cubic MnFe₂Ga in Fm3̄m, on the lattice of MnFe2Si by PBEsol+SOC -> N(E) within ~0.2 eV of EF 0.392 states/eV per atom, largest on-site spin moment 2.191 μ_B, max. abs. orbital moment on a single atom 0.006 μ_B
orthorhombic FeB in Cmcm by mBEEF -> N(E) within ~0.2 eV of EF 0.503 states/eV per atom, average vF 3.719 10⁵ m/s, near-EF spin polarization -50.16 %, largest on-site spin moment 1.924 μ_B [measured: FeB (Pnma): ordered moment = 1.1 μB (for Fe, 4 K, magnetisation)]
MoPt in Pmma by MS-PBEl -> N(E) within ~0.2 eV of EF 0.650 states/eV per atom, average vF 3.986 10⁵ m/s
hexagonal SrPt₂Hg₃ in P6/mmm by mBEEF -> N(E) within ~0.2 eV of EF 0.370 states/eV per atom
rhombohedral In₄BSb₅ in R3m by DFT-HSE06 -> N(E) within ~0.2 eV of EF 0.046 states/eV per atom
rhombohedral Ge₃Te₄ in R3̄m, on the lattice of Sn3Te4 by DFT (LDA) -> N(E) within ~0.2 eV of EF 0.716 states/eV per atom
MoP2 in C2/m, +3% biaxial strain in the (001) plane by WC -> N(E) within ~0.2 eV of EF 0.314 states/eV per atom, strain energy per atom 27.69 meV/atom, half-trace of the in-plane stress tensor (compression negative) 9.300 GPa
trigonal Ti₃VC₂Ge₂ in P3m1 by MS1 -> N(E) within ~0.2 eV of EF 0.565 states/eV per atom
tetragonal Pd₅Ag in P4/mmm by DFT-PBEsol -> N(E) within ~0.2 eV of EF 1.707 states/eV per atom
Ta3In in P4/mmm, +2.4% biaxial strain in the (100) plane by WC -> N(E) within ~0.2 eV of EF 0.575 states/eV per atom, average vF 3.521 10⁵ m/s, strain energy per atom 13.82 meV/atom, half-trace of the in-plane stress tensor (compression negative) 4.859 GPa
tetragonal BaZnIn₃ in I4mm by MS1 -> N(E) within ~0.2 eV of EF 0.364 states/eV per atom
trigonal Ga₃BN₃As in P3m1 by DFT-r2SCAN -> N(E) within ~0.2 eV of EF 0.110 states/eV per atom
CaAlF6 in Fm-3m by DFT (LDA) -> N(E) within ~0.2 eV of EF 1.283 states/eV per atom
Ta2CoRu5 in I4/mmm, at 6 GPa by WC -> N(E) within ~0.2 eV of EF 1.079 states/eV per atom
TaRu3Si2 in P4/mmm by DFT-PBEsol -> N(E) within ~0.2 eV of EF 0.547 states/eV per atom, direction-averaged Drude plasma frequency 5.651 eV, intraband plasma frequency ωp (E ∥ ab) 6.597 eV, c-axis Drude plasma frequency 2.959 eV, direction-averaged ρλ 9.346 10⁻¹⁶ Ω m², product of resistivity and electron mean free path in the ab plane 6.841 10⁻¹⁶ Ω m²
orthorhombic VMoSi₂ in Pmm2, on the lattice of TiMoSi2 by DFT-HSE06 -> N(E) within ~0.2 eV of EF 0.540 states/eV per atom, average vF 5.179 10⁵ m/s